BEEF-vdW predicts that ScNiLiAl (F-43m) has a lowest optical phonon frequency at Γ (imaginary shown as negative) of 170.9 cm-1.

HSE12s gives AlTi<sub>4</sub>N<sub>3</sub> MAX phase ((10-10) biaxial strain, ε = +1%) a cell volume per atom of 11.2 Å3/atom. Experimentally, unstrained AlTi4N3 (P63/mmc) has a volume of 11.33 Å³/atom (diffraction).

r²SCAN predicts that TcCs<sub>2</sub>FCl<sub>5</sub> (I4mm) has a density ρ of 3.500 g/cm3, a mean nearest-neighbour distance of 2.533 Å, a cell parameter a of 7.269 Å, a cell parameter along the c axis of 10.06 Å and an average of the 12 shortest interatomic distances from the Cs site of 3.622 Å.

SevenNet-l3i5 (machine-learned potential) gives Be<sub>4</sub>NaAs<sub>3</sub> (R-3m) a bulk modulus B of 64 GPa.

optB88-vdW gives WVS4 (Cmm2) a formation enthalpy of -1.10 eV per atom.

GGA-PBEsol gives Sn<sub>2</sub>LiCa<sub>4</sub> (R-3m) a formation enthalpy of -0.57 eV per atom.

MACE-MPA-0 (machine-learned potential) predicts that In6O (R-3m) has a lowest optical phonon frequency at Γ (imaginary shown as negative) of 18.87 cm-1.

DD-RSH-CAM predicts that SrB<sub>2</sub>S<sub>4</sub> (Cccm) has a calculated band gap of 4.07 eV.

vdW-DF-cx gives thortveitite-type In<sub>2</sub>Ge<sub>2</sub>O<sub>7</sub> ((100) biaxial strain, ε = -3.6%) a calculated band gap of 1.72 eV. In experiments on unstrained In2Ge2O7 (C2/m), the band gap is 4.43 eV.

r²SCAN predicts that Ba2In2O5 (Ima2) (-0.5% biaxial strain in the (001) plane) has a m<sub>e</sub>* of 0.28 m₀.

GGA-PBEsol gives Ti<sub>2</sub>ZrHfSi<sub>8</sub> (Pm) ((100) biaxial strain, ε = +1.6%) a calculated band gap of 0.00 eV.

GGA-PBEsol gives Cu<sub>5</sub>Co<sub>3</sub> (Pmm2) a N(E) within ~0.2 eV of E<sub>F</sub> of 0.703 states/eV per atom, a near-E<sub>F</sub> spin polarization of -48.52 % and a largest local magnetic moment (spin contribution) of 1.651 μB.

r²SCAN gives ScZr2Rh4Zn (R-3m) a N(E) within ~0.2 eV of E<sub>F</sub> of 0.590 states/eV per atom.

LDA predicts that InAl<sub>2</sub>PtSr<sub>3</sub>Si<sub>2</sub> (Amm2) has a N(E) within ~0.2 eV of E<sub>F</sub> of 0.420 states/eV per atom.

LDA predicts that GaAu<sub>2</sub>PdSc<sub>4</sub> (R-3m) has a N(E) within ~0.2 eV of E<sub>F</sub> of 0.748 states/eV per atom.

PET-MAD-S 1.6 (machine-learned potential) gives SnGa<sub>2</sub>ZnN<sub>4</sub> (Pm) (remark: without LO-TO splitting) an ω<sub>max</sub>(Γ) of 711 cm-1.

r²SCAN predicts that Li<sub>2</sub>Pd<sub>5</sub>Sb (I4/mmm) has a N(E) within ~0.2 eV of E<sub>F</sub> of 0.394 states/eV per atom.

HSE06@PBE gives Ta<sub>2</sub>NaKO<sub>6</sub> (Amm2) (at p = 10 GPa) a calculated band gap of 4.12 eV.

GGA-PBEsol gives Zr<sub>2</sub>LaNaO<sub>6</sub> (R3) a total (electronic + ionic) dielectric constant of 32.9.

HSE predicts that ε-FeSi (P2<sub>1</sub>3) (-4.5% biaxial (110) strain at constant perpendicular cell length) has a calculated band gap of 1.42 eV. Experiment gives unstrained FeSi (cubic, P213) a band gap of 0.06 eV (approximate, below 100 K; gap closes at higher temperature).

GGA-PBEsol predicts that Ni<sub>2</sub>ZrSi<sub>5</sub> (I4/mmm) has a formation enthalpy of -0.33 eV per atom.

MGGAC predicts that Fr2AgCl6 (Fm-3m) has a calculated band gap of 0.00 eV.

HSE predicts that MnK<sub>2</sub>CsSe<sub>4</sub> (I-42m) (parallel spin configuration) has a largest local magnetic moment (spin contribution) of 2.839 μB.

SCAN predicts that TaAs (P-62m) has a calculated band gap of 0.00 eV.

r2SCAN-L predicts that OsMnBaO<sub>6</sub> (P312) has a largest local magnetic moment (spin contribution) of 2.709 μB.

r²SCAN predicts that Al<sub>7</sub>Mo<sub>6</sub> (R-3m) (uniaxial strain ε = -1% along [0001]) has an average transverse strain of 0.217 %.

HSE predicts that SrB<sub>2</sub>PtO<sub>6</sub> (R-3) has a m<sub>e</sub>* of 1.88 m₀.

HISS predicts that GeC (P3m1) (at p = 4 GPa) has a calculated direct band gap of 4.955 eV.

PBEsol+D3(BJ) predicts that GaLiK<sub>2</sub>F<sub>6</sub> (Fm-3m) (at p = 2.5 GPa) has a m<sub>e</sub>* of 0.66 m₀.

r²SCAN gives Zn2GaAl (C2/m) (+1.2% biaxial strain in the (001) plane) a half-trace of the in-plane stress tensor (compression negative) of 0.818 GPa.

SevenNet-l3i5+D3(BJ) (machine-learned potential) gives In4AlPAs4 (Cm) a bulk modulus B of 57 GPa.

r²SCAN predicts that Zr<sub>4</sub>ZnC<sub>2</sub>Bi (P-6m2) has a calculated band gap of 0.00 eV.